{"compound": "PdCo", "space_group": "P4/nmm, #129", "method": "DFT-PBEsol", "density of states within about 0.2 eV of the Fermi level [states/eV per atom]": 0.980, "mean Fermi velocity [10⁵ m/s]": 3.605, "spin polarisation near the Fermi level [%]": -59.53, "largest spin moment on one atom [μB]": 1.815, "orbital moment of the most magnetic element [μB]": 0.080, "experimental value": "Co0.5Pd0.5 (alloy, Fm-3m): ordered moment = 1.97 μB (for Co, magnetic diffuse neutron scattering)"}
{"compound": "Fe3Co3Pt2", "space_group": "Fmmm", "method": "DFT-r2SCAN", "remark": "doubtful: it relaxed to a cell whose proportions differ from the given one's by over 8%", "density of states within about 0.2 eV of the Fermi level [states/eV per atom]": 0.667, "spin polarisation near the Fermi level [%]": -62.36, "largest spin moment on one atom [μB]": 3.220}
{"compound": "Ni5S", "space_group": "C2/m, #12", "method": "DFT-PBEsol", "density of states within about 0.2 eV of the Fermi level [states/eV per atom]": 1.187, "shear modulus (Hill average) [GPa]": 68.81, "Young's modulus (Hill average) [GPa]": 185.9, "Poisson's ratio (Hill average)": 0.351, "longitudinal speed of sound in a polycrystal [km/s]": 5.917, "transverse speed of sound in a polycrystal [km/s]": 2.835}
{"compound": "NiPt3Ge4", "space_group": "Pm, #6", "method": "DFT-r2SCAN", "density of states within about 0.2 eV of the Fermi level [states/eV per atom]": 0.294, "shear modulus (Hill average) [GPa]": 64.65, "Young's modulus (Hill average) [GPa]": 170.4, "Poisson's ratio (Hill average)": 0.318, "longitudinal speed of sound in a polycrystal [km/s]": 4.426, "transverse speed of sound in a polycrystal [km/s]": 2.286}